Calculated properties

Q: What does HSE06@PBE give for Ca5 Cd1 O6 (space group P2/m)?
A: The calculated band gap is 4.5 eV.

Task: estimate the DFT-PBE result for a (111)-oriented vacancy-ordered double perovskite Cs<sub>2</sub>TeI<sub>6</sub> surface (13.4-Å-thick slab).
Answer: calculated smallest direct gap 1.552 eV

Q: What does PBE+D3(BJ) give for a two-dimensional structure of Bi1 Sb3 Se3 Te3 (space group Cm) (1-layer-thick film)?
A: The electron affinity is 4.7 eV.

Q: What does DFT (LDA) give for Si substituting for In in GaInN2 (space group R-3m) (1 in 7) (remark: doubtful: it includes the strain energy of another functional's geometry)?
A: The substitution energy is -1.6 eV.

Q: What does LAK give for neutral Ga<sub>i</sub> in Ga1 P1 (P-rich environment, 32 atoms per supercell) (remark: doubtful: it includes the strain energy of another functional's geometry)?
A: The formation energy is 6.2 eV.

Task: estimate the WC result for neutral Sb<sub>Bi</sub> in a sheet of Bi1 Sb1 Se1 Te2 (supercell size: 35 atoms).
Answer: electron affinity 4.6 eV

Task: estimate the DFT-PBEsol result for a (010)-oriented B2 C4 Li1 surface (space group Amm2) (7.9-Å-thick slab).
Answer: mean distance to the nearest neighbour 1.554 Å, distance between the film's outermost nuclei 6.306 Å and shortest distance between two atoms 1.396 Å

Task: estimate the DFT-r2SCAN result for the (0001) surface of Al2S3 (space group R-3c) (5.4 Å film).
Answer: ionization energy 6.2 eV

Q: What does DFT-PBEsol give for a (010)-oriented Ge1 Pt3 surface (space group C2/m) (11.7-Å-thick slab)?
A: The density of states within about 0.2 eV of the Fermi level is 0.614 states/eV per atom.

Q: What does DFT-PBE give for Fe<sub>Co</sub> in Al2 Co1 Ni1 (space group Fm-3m) (on 1 of 8 sublattice sites)?
A: The density of states within about 0.4 eV of the Fermi level is 0.521 states/eV per atom, the spin polarisation near the Fermi level is -4.97 %, the net spin moment of the cell is 6.776 μB and the largest spin moment on one atom is 0.833 μB.

Task: estimate the DFT-PBEsol result for neutral V<sub>Rb</sub> in Cl6 Cs1 Rb1 Zr1 (space group F-43m) (supercell size: 36 atoms).
Answer: net spin moment of the cell 0.956 μB and largest spin moment on one atom 0.044 μB

Task: estimate the HSE06@PBE result for the (111) surface of fluorite CdF2 (space group Fm-3m) (15.9 Å film).
Answer: calculated smallest direct gap 5.303 eV
In the lab, bulk CdF2 (Fm-3m) shows a smallest direct gap of 8.4 eV.

Q: What does PET-OMat-S (machine-learned potential) give for a (100)-oriented γ′-Cu<sub>3</sub>Al surface (4.2-Å-thick slab)?
A: The surface energy is 1.3 J/m2.

Task: estimate the DFT-PBE result for Ga1 In1 O6 Sc2 (space group R3) (remark: doubtful: it includes the strain energy of another functional's geometry).
Answer: energy of mixing from InGa3O6 and InSc3O6 in the R3 structure 18.88 meV/atom

Q: What does DFT-PBE give for Na substituting for Zr (site 1 of 2) in HfZr2TiSi4 (space group Pm) (1 in 8)?
A: The density of states within about 0.4 eV of the Fermi level is 0.401 states/eV per atom.

Task: estimate the WC result for a (001)-oriented Ag1 Ca1 surface (space group Cmcm) (4.7-Å-thick slab).
Answer: work function 3.2 eV

Q: What does DFT-r2SCAN give for the (10-10) surface of breithauptite (NiSb) (space group P63/mmc) (13.7 Å film)?
A: The density of states within about 0.2 eV of the Fermi level is 0.591 states/eV per atom.

Q: What does rev-vdW-DF2 give for a two-dimensional structure of 2H-WTe<sub>2</sub> (4L)?
A: The electron affinity is 4.0 eV.

Q: What does PET-MAD-S 1.6 (machine-learned potential) give for Al3 In1 P2 Sb2 (space group Pmm2)?
A: The shear modulus (Hill average) is 31.39 GPa, the Young's modulus (Hill average) is 80.23 GPa, the highest zone-centre vibration of the computed cell is 377.6 cm⁻¹, the Poisson's ratio (Hill average) is 0.278, the Vickers hardness (empirical estimate) is 4.740 GPa and the longitudinal speed of sound in a polycrystal is 5.043 km/s.

Task: estimate the rSCAN result for neutral B<sub>i</sub> in B2 Ba1 S4 (space group Cc) (28-atom supercell, elemental reference states) (remark: doubtful: it includes the strain energy of another functional's geometry).
Answer: formation energy 2.8 eV

Q: What does PW91 give for Al1 As2 In3 P2 (space group Pm) (remark: doubtful: it includes the strain energy of another functional's geometry)?
A: The energy of mixing from In2PAs and Al2PAs in the R3m structure is 24.14 meV/atom.

Task: estimate the revPBE+D3 result for Al1 Ga5 N6 (space group Cm).
Answer: calculated widest gap near the Fermi level 2.191 eV and calculated gap between filled and empty levels 2.191 eV

Task: estimate the DFT-r2SCAN result for Al1 N1.
Answer: calculated smallest direct gap 4.768 eV
Measurements on Al1 N1 (P63mc) find a band gap of 6.1 eV.

Q: What does DFT-PBEsol give for the (110) surface of α-Sn (space group Fd-3m) (11.6 Å film, hydrogen-capped)?
A: The calculated smallest direct gap is 0.301 eV.
Measurements on bulk Sn (α, Fd-3m) find a band gap of 0.0 eV (300 K).

Task: estimate the DFT (LDA) result for a (010)-oriented Mo1 Ta1 surface (space group Cmmm) (13.8-Å-thick slab).
Answer: density of states within about 0.2 eV of the Fermi level 0.762 states/eV per atom

Task: estimate the DFT-PBE result for neutral Ta<sub>i</sub> in half-Heusler TaRuSb (supercell size: 24 atoms) (remark: doubtful: the moment doesn't fit the electron count, so bands are partly filled on this k-mesh).
Answer: net spin moment of the cell 1.222 μB and largest spin moment on one atom 0.344 μB

Task: estimate the DFT-PBEsol result for neutral V<sub>Cu</sub> (site 2 of 3) in Cu5 Pt1 (space group Cmmm) (supercell size: 36 atoms).
Answer: density of states within about 0.4 eV of the Fermi level 0.355 states/eV per atom

Q: What does PBE0@PBE give for the (110) surface of BaZnF4 (space group Cmc21) (8.0 Å film)?
A: The calculated band gap is 7.7 eV.

Q: What does r2SCAN+D3(BJ) give for a two-dimensional structure of S3 Se5 Sn4 (space group Cm) (3L) (remark: doubtful)?
A: The hole mass (harmonic mean over directions) is 0.426 m_e.

Task: estimate the DFT-PBE result for Co<sub>Mn</sub> in Hf2 Mn1 (space group Fd-3m) (on 1 of 8 sublattice sites) (remark: doubtful: it includes the strain energy of another functional's geometry).
Answer: substitution energy -0.6 eV

Q: What does DFT-PBE give for a (110)-oriented Ga2 In1 P3 surface (space group Cmc2<sub>1</sub>) (7.8-Å-thick slab)?
A: The calculated smallest direct gap is 1.819 eV.

Task: estimate the DFT-PBE result for neutral Si<sub>Ti</sub> in Si1 Ti1 (space group Cmmm) (supercell size: 32 atoms).
Answer: density of states within about 0.4 eV of the Fermi level 0.632 states/eV per atom